DFT results

Compound; Symmetry; System; Functional; Result; measured
ordered Ba₂Hg₀.₅Cd₀.₅As₂; Cm, monoclinic; -; r2SCAN meta-GGA; "smallest principal value of the conduction-band effective mass tensor 0.13 mₑ; heaviest principal electron mass 0.24 mₑ; DOS effective mass of electrons mde 0.17 mₑ; energy of the next band above the CBM at the same k-point, relative to the CBM 1.13 eV; smallest splitting between the lowest and next conduction bands near the conduction band minimum 1.01 eV; mh* along the lightest direction 0.22 mₑ"; -
CaMgTi₂O₆; R3, rhombohedral; -; r2SCAN meta-GGA; "volumetric mass density 3.84 g/cm3; decomposition energy (negative if stable) 33 meV per atom; crystal binding energy relative to isolated atoms 6.33 eV/atom"; -
SrHf(BO₃)₂; R3̄, rhombohedral; -; r2SCAN meta-GGA; "shear modulus of elasticity 50.6 GPa; tensile modulus 132 GPa"; -
NaMg₄AlP₄; C2/m, monoclinic; -; HSE06 hybrid DFT; computed minimum direct band gap 1.48 eV; -
LiCa₂Pd₂; Immm, orthorhombic; compare: mixture; PBE against the same mixture; formation energy from competing phases (GGA-PBE) -20 meV per atom; -
CaGaAlAs₂; R3m, rhombohedral; -; r²SCAN+rVV10; "Debye-averaged speed of sound 3.57 km s⁻¹; maximum sound velocity over all directions 6.00 km s⁻¹; slowest speed of sound in any crystal direction 2.72 km s⁻¹; Zac (polycrystalline) 22.7 MRayl; minimum lattice thermal conductivity at 300 K (Cahill model) 0.75 W/(m K)"; -
MgV2CN2; P-3m1; -; r2SCAN meta-GGA; "volumetric mass density 5.09 g/cm3; decomposition energy (negative if stable) 47 meV per atom; crystal binding energy relative to isolated atoms 5.67 eV/atom; DOS(EF) 0.31 per eV per atom"; -
LaAgO2; R-3m; -; HSE06 hybrid DFT; computed minimum direct band gap 3.99 eV; -
ordered Ga₀.₂Al₀.₈SbO₄; Cmmm, orthorhombic; -; r2SCAN meta-GGA; ε∞ (r2SCAN) 3.76; -
rubidium hexafluorohafnate; P3̄m1, trigonal; temperature: 300; Boltzmann equation in r²SCAN; mean relative spectral width of the phonon modes at 300 K from Boltzmann transport theory at the r²SCAN level 12.5 %; -
LiBaBr3; Ama2; -; r2SCAN meta-GGA; volume per atom 30.0 Å³ per atom; -
AgGaCl5; I-4; -; r²SCAN+rVV10; formation energy from the elements -1.02 eV/atom; -
LiBiSe₂; R3̄m, rhombohedral; -; DFT (PBEsol); volumetric mass density 6.63 g/cm3; -
PbSn(OH)₄; C2, monoclinic; -; r²SCAN+rVV10; volume per atom 12.2 Å³ per atom; -
ZnGeSbP; Pna2₁, orthorhombic; -; r²SCAN+rVV10; formation energy from the elements -0.12 eV/atom; -
YbRhIn₄; Pmma, orthorhombic; -; the free ion's multiplets; 300 K effective moment of the f-block ion in the free-ion limit 0.00 μB; -
Pd₅GaI₂; I4/mmm, tetragonal; -; r²SCAN+rVV10; volume per atom 20.4 Å³ per atom; -
LiBi₆Te₂; P3̄m1, trigonal; -; DFT (PBEsol); magnetic moment per atom 0.00 μ_B/atom; -
CaPt2ZnH; P4/mmm; -; PET-OMAD, harmonic, on a structure that the potential relaxed and DFT didn't; "wavenumber of the lowest-lying q = 0 optical phonon computed with an ML potential (negative for an unstable mode) 83 cm⁻¹; ML-potential frequency of the top Gamma-point phonon excluding the LO shift 985 cm⁻¹; lowest cell-doubling zone-boundary phonon frequency (MLIP, imaginary modes shown as negative) 9 cm⁻¹; wavenumber of the largest imaginary mode from a machine-learned force field (written as negative, 0 if absent) -22 cm⁻¹; maximum phonon frequency (machine-learning potential) 1126 cm⁻¹"; -
Cd₂ZnGe₃O₉; P3̄, trigonal; -; an optimally tuned hybrid (PBE-based, with a spin-orbit correction); computed smallest vertical gap minus fundamental gap at the optimally tuned hybrid level 0.15 eV; -
ordered In₀.₅Ga₁.₅Se₃; P1, triclinic; -; r2SCAN meta-GGA; formation energy from the elements -0.69 eV/atom; -
TaNbSn; Cmcm, orthorhombic; -; r2SCAN meta-GGA; volume per atom 18.9 Å³ per atom; -
SrPtS; Cmc2₁, orthorhombic; -; HSE06 hybrid DFT; computed band gap Eg 1.75 eV; -
BaPtPH; P2₁3, cubic; -; r2SCAN meta-GGA; formation energy from the elements -0.90 eV/atom; -
LaCuP; P63/mmc; -; r²SCAN+rVV10; "volumetric mass density 6.52 g/cm3; decomposition energy (negative if stable) 74 meV per atom; crystal binding energy relative to isolated atoms 5.11 eV/atom; DOS(EF) 0.76 per eV per atom"; -
fergusonite lutetium niobate; -; -; HSE06 hybrid DFT; computed minimum direct band gap 5.32 eV; -
BiNi₃S₂; I4/mmm, tetragonal; -; r2SCAN meta-GGA; "spin polarization P of the electric current (P < 0 for minority spin) 26 %; smallest principal plasma frequency 3.04 eV; maximum plasma frequency over all directions 4.67 eV; resistivity scaling figure of merit ρ0 × λ 14.0 10⁻¹⁶ Ω m²; ρλ figure of merit along the optimum axis 11.8 10⁻¹⁶ Ω m²; worst-axis ρλ product 22.3 10⁻¹⁶ Ω m²"; -
Cu₃Ge₄As₇; R3, rhombohedral; -; r2SCAN meta-GGA; "volumetric mass density 5.54 g/cm3; decomposition energy (negative if stable) 20 meV per atom; crystal binding energy relative to isolated atoms 3.41 eV/atom; DOS(EF) 0.30 per eV per atom"; -
LiCa₄Rh₃H₁₂; Im3̄m, cubic; -; r2SCAN meta-GGA; "ρph(300 K) along the best-conducting direction (r2SCAN) 7.25 μΩ·cm; maximum-to-minimum directional resistivity ratio from the r²SCAN functional 1; Ziman resistivity ρe-ph at T = 77 K (r²SCAN) 0.55 μΩ·cm; temperature coefficient of the phonon-limited resistivity at 300 K 0.618 % per K; Drude momentum relaxation time at T = 300 K calculated with r²SCAN 34.0 fs; ħω_p (r²SCAN) 4.46 eV"; -
Mg₂P₂Se₆; R3̄, rhombohedral; -; HSE06+D3; volume per atom 22.4 Å³ per atom; volume 23.91 Å³/atom (diffraction)
LaCoBe₂; R3̄m, rhombohedral; -; DFT (PBEsol); "volumetric mass density 5.83 g/cm3; DOS(EF) 0.81 per eV per atom"; -
LaSnI5; Cmcm; -; r²SCAN+rVV10; "energy separation between the highest and second-highest valence bands at the VBM k-point 0.06 eV; smallest splitting between the lowest and next conduction bands near the conduction band minimum 0.52 eV; minimum energy spacing between the highest and second-highest valence bands near the band edge 0.00 eV; energy separation between the CBM and the opposite-spin conduction band edge 0.00 eV; energy separation between the VBM and the opposite-spin valence band edge 0.00 eV; average in-plane electron effective mass 0.22 mₑ"; -